Task: estimate the PET-OMat-S (machine-learned potential) result for tetragonal As4Cd2InV (space group I-4, No. 82) (remark: without LO-TO splitting).
Answer: highest phonon wavenumber at q = 0 (without LO–TO splitting) 310 cm^-1

Task: estimate the LDA (VWN) result for orthorhombic NiPt2Zn (space group Pmmm, No. 47) (FM spin arrangement).
Answer: net magnetic moment μ 0.22 μB/atom

Task: estimate the GGA-PBEsol result for Ru4Ag2CuNi5 (space group Cm) (Cm order with 44% unlike pairs).
Answer: net magnetic moment μ 0.36 μB/atom

Q: What does PET-MAD-S 1.6 (machine-learned potential) give for cubic Cl6SiSr (space group Fm-3m, No. 225)?
A: The lowest optical phonon frequency at Γ (imaginary shown as negative) is -65.26 cm^-1.

Task: estimate the HSE result for tetragonal AgAsPbS4 (space group I-4, No. 82).
Answer: formation enthalpy -0.18 eV atom⁻¹

Q: What does AM05 give for Na3Ag3Sb2 (space group R-3m)?
A: The volume per atom is 25.5 A^3/atom.

Q: What does TM give for ZrTa4Mo (space group Amm2)?
A: The volume per atom is 18.1 A^3/atom.

Q: What does r²SCAN give for Cs2CdGeTe4 (space group I-42m)?
A: The formation enthalpy is -0.76 eV atom⁻¹.

Q: What does PET-OMAD-S (machine-learned potential) give for tetragonal Cd2Se3Sn2Te (space group P4mm, No. 99) (remark: without LO-TO splitting)?
A: The highest phonon wavenumber at q = 0 (without LO–TO splitting) is 143 cm^-1.

Task: estimate the LDA result for trigonal Mo4SeTe7 (space group P3m1, No. 156) (-3.6% (0001) biaxial strain) (remark: doubtful: the gap is so narrow that the bands may be inverted).
Answer: harmonic mean of the directional hole effective masses 0.643 m0

Task: estimate the revTPSS result for tetragonal Al4Cu3Pt (space group P4/mmm, No. 123).
Answer: average DOS within approximately ±0.2 eV of the Fermi level 0.239 states/eV per atom

Task: estimate the r²SCAN result for monoclinic Mo2NbO8 (space group C2/m, No. 12).
Answer: average DOS within approximately ±0.4 eV of the Fermi level 0.226 states/eV per atom

Task: estimate the GGA-PBEsol result for La3HgO (space group Pm-3m).
Answer: average DOS within approximately ±0.2 eV of the Fermi level 0.697 states/eV per atom

Task: estimate the LDA (VWN) result for cubic krypton (space group Im-3m, No. 229).
Answer: computed minimum direct band gap 6.797 eV
Experiment gives Kr (Fm-3m) a band gap of 11.6 eV (exciton series limit in absorption and reflection).

Task: estimate the r²SCAN result for orthorhombic CaCoF5 (space group Immm, No. 71).
Answer: formation enthalpy -3.05 eV atom⁻¹

Task: estimate the RPA@r2SCAN result for tetragonal Na3O4W (space group I-42m, No. 121) (remark: doubtful: a missing or small moment may come from starting with too little spin, or none).
Answer: formation enthalpy -1.96 eV atom⁻¹